Simulation summary

According to HSE12s, orthorhombic WSnS3Se [Imm2] has a calculated bandgap of 0.0 eV.
At the r²SCAN+rVV10 level, cubic TiNi2Sn [Fm-3m] shows an average volume per atom of 14 A^3/atom. In the lab, it shows a volume of 14.11 Å³/atom (diffraction).
According to TM, a trigonal In2PSb(10-10) slab [P-3m1] (3.4-Å-thick slab) (remark: doubtful: it includes the strain energy of another functional's geometry) has a specific surface energy of 0.6 J/m2.
At the HISS level, a neutral missing I atom (site 1 of 2) in rhombohedral KNa2ScI6 [R3] (supercell size: 30 atoms) (remark: doubtful: the run may have ended in a false, metastable or unconverged electronic or spin state) shows a calculated largest energy gap near the Fermi level of 2.938 eV, a calculated energy separation between the highest filled and lowest empty states of 0.000 eV and a highest spin moment of any atom of 0.582 μB.
According to DFT-PBEsol, neutral Sc on the Zn site (6-fold site) in monoclinic Sc2Au2Zn3 [C2/m] (supercell size: 28 atoms) has a density of states within about 0.4 eV of the Fermi energy of 0.544 states/eV per atom.
According to MACE-MPA-0 (machine-learned potential), orthorhombic Na2MnBr2Cl2 [Pmm2] has a Debye temperature (elastic) of 201.2 K.
According to DFT (r2SCAN), orthorhombic Fr3RbCu4 [Pmmm] has an average volume per atom of 40 A^3/atom.
According to rVV10, monoclinic Sb2SSe2 [Cm] has a Voigt–Reuss–Hill shear modulus of 22.60 GPa, an isotropic Young's modulus in the Voigt–Reuss–Hill (VRH) scheme of 56.88 GPa and a Poisson's ratio (Voigt–Reuss–Hill average) of 0.259.